DFT results

1. RuRhPt$_{4}$Al$_{6}$ (No. 139): HSE12 V/N 14 Å³ per atom
2. Zn$_{7}$S$_{2}$Se$_{2}$Te$_{3}$ (No. 160): DFT (PBEsol) V/N 24 Å³ per atom
3. InGa$_{2}$AlO$_{6}$ (No. 148), (0001) plane strained biaxially by +1.5%: HSE06+BSE n(589 nm) with excitonic effects 2.015
4. Heusler MnCo2Sb (Fm-3m): HSE06 hybrid DFT net spin moment 1.5 μB/atom
5. CsRb2Ir3S6 (Cm), +2% biaxial strain in the (001) plane, other dimensions held: DD-RSH-CAM calculated electronic band gap 2.7 eV
6. CdZrNi$_{2}$ (No. 123): r2SCAN meta-GGA room-temperature resistivity 29 μΩ cm
7. Mg$_{3}$BeN$_{2}$O (No. 123): MACE-MPA-0+D3(BJ) (machine-learned potential) lowest Γ-point phonon frequency excluding acoustic modes (imaginary reported as negative) 184.2 cm⁻¹
8. Pb$_{3}$SnTe$_{4}$ (No. 65): r2SCAN meta-GGA formation energy -0.4 eV per atom
9. ScPS$_{2}$Se$_{2}$ (No. 5): r2SCAN meta-GGA D$_{calc}$ 3.271 g/cm³, average nearest-neighbour interatomic distance 2.174 Å, cell parameter a 8.092 Å, lattice parameter b 7.659 Å, lattice constant c 6.300 Å, β (conventional cell) 129.2 °
10. ZnAl$_{2}$B$_{6}$ (No. 191): DFT (PBEsol) room-temperature resistivity 4 μΩ cm
11. AgGaGeSeS3 (P1, no. 1): DFT-LDA (remark: doubtful: it includes the strain energy of another functional's geometry) formation energy -0.4 eV per atom
12. Ba$_{2}$TlSbO$_{6}$ (No. 87), at p = 4 GPa: HSE06 hybrid DFT dilatation ΔV/V -2.725 %
13. Pb$_{3}$MgS$_{3}$Se (No. 160): DFT (PBEsol) shear modulus (VRH average) 30.53 GPa, Young's modulus (Voigt–Reuss–Hill average) 78.62 GPa, c$_{11}$ 93.95 GPa, c$_{12}$ 40.97 GPa, c$_{13}$ 47.67 GPa
14. ZnCN$_{2}$ (No. 122): MS2 (remark: doubtful: it includes the strain energy of another functional's geometry) formation energy 0.0 eV per atom
15. HfAl$_{2}$Si (No. 119): DFT (PBEsol) room-temperature resistivity 18 μΩ cm
16. ScPdSi (No. 194): PET-MAD-S 1.6 (machine-learned potential) V/N 16 Å³ per atom
17. Ca$_{3}$W$_{2}$N$_{6}$ (No. 139), (001) plane strained biaxially by -2.4%: r2SCAN meta-GGA (001) out-of-plane strain 2.007 %
18. Bi$_{2}$Te$_{3}$ (No. 11): DFT (PBEsol) V/N 35 Å³ per atom; vs experiment: Bi2Te3 (R-3m): volume 33.95 Å³/atom (diffraction)
19. Ga$_{3}$As$_{2}$Sb (No. 156), in the Al$_{3}$As$_{2}$Sb lattice: HSE06 hybrid DFT calculated lowest direct bandgap 0.253 eV
20. NaLuO2 (I41/amd): r²SCANh calculated lowest direct bandgap 5.548 eV
21. YCu$_{4}$In (No. 216): r2SCAN meta-GGA cell parameter a 7.184 Å, D$_{calc}$ 8.203 g/cm³, average nearest-neighbour interatomic distance 2.681 Å
22. SrPd$_{2}$Al$_{3}$ (No. 191): AM05 V/N 19 Å³ per atom
23. half-Heusler ZrIrSb: DD-RSH-CAM calculated lowest direct bandgap 2.268 eV; vs experiment: smallest direct gap 1.9 eV (powder, diffuse reflectance)
24. NiAs-type ScTe (P63/mmc), +1% biaxial strain in the (11-20) plane: DFT (PBEsol) (remark: without LO-TO splitting) ω$_{max}$(Γ) 224 cm⁻¹